DFT results

Task: estimate the GGA-PBEsol result for IrPt10Rh in C2/m, #12.
Answer: cell volume per atom 14.8 A^3/atom

Q: What does SevenNet-l3i5 (machine-learned potential) give for Hf2MoN2V in Pm, #6?
A: The cell volume per atom is 13.3 A^3/atom.

Q: What does PET-OMAD-S (machine-learned potential) give for Ba2GaSi3 in Pmm2?
A: The cell volume per atom is 25.1 A^3/atom.

Task: estimate the CAM-B3LYP result for Cu2GaSbSe4 in I-42m, #121.
Answer: cell volume per atom 25.0 A^3/atom

Task: estimate the PBEsol+D3(BJ) result for F in Cmce, #64 (at 2 GPa).
Answer: cell volume per atom 11.7 A^3/atom

Q: What does r2SCAN+SOC give for Ta2Si in I4/mcm?
A: The cell volume per atom is 16.0 A^3/atom.

Task: estimate the r²SCAN result for O6PbSc2Sn in R3, #146.
Answer: cell volume per atom 13.1 A^3/atom

Q: What does LDA give for Sb2Se in P4/nmm, #129?
A: The cell volume per atom is 25.2 A^3/atom.

Q: What does HSE give for BaCu2O2 in I4_1/amd, #141?
A: The cell volume per atom is 16.6 A^3/atom.
Experimentally, it has a volume of 16.48 Å³/atom (diffraction).

Task: estimate the PET-MAD-S 1.6 (machine-learned potential) result for BeCu2SnSeS3 in P1 (at 10 GPa).
Answer: cell volume per atom 17.2 A^3/atom

Q: What does GGA-PBEsol give for BaCa2SSe2 in Imm2, #44?
A: The cell volume per atom is 27.7 A^3/atom.

Task: estimate the HSE result for In4As2PSb in I-4 (+2% biaxial strain in the (001) plane).
Answer: cell volume per atom 29.7 A^3/atom

Q: What does rVV10 give for Co4Ge4NbTa3 in P-43m, #215?
A: The cell volume per atom is 16.0 A^3/atom.

Task: estimate the MACE-MPA-0 (machine-learned potential) result for GeMn2Ni in P4/mmm, #123.
Answer: cell volume per atom 12.5 A^3/atom

Q: What does PBE0-1/3+SOC give for MgBe2SeS2 in Cc?
A: The cell volume per atom is 17.7 A^3/atom.

Q: What does PET-OMat-S (machine-learned potential) give for V6Ga2C in Immm?
A: The cell volume per atom is 13.0 A^3/atom.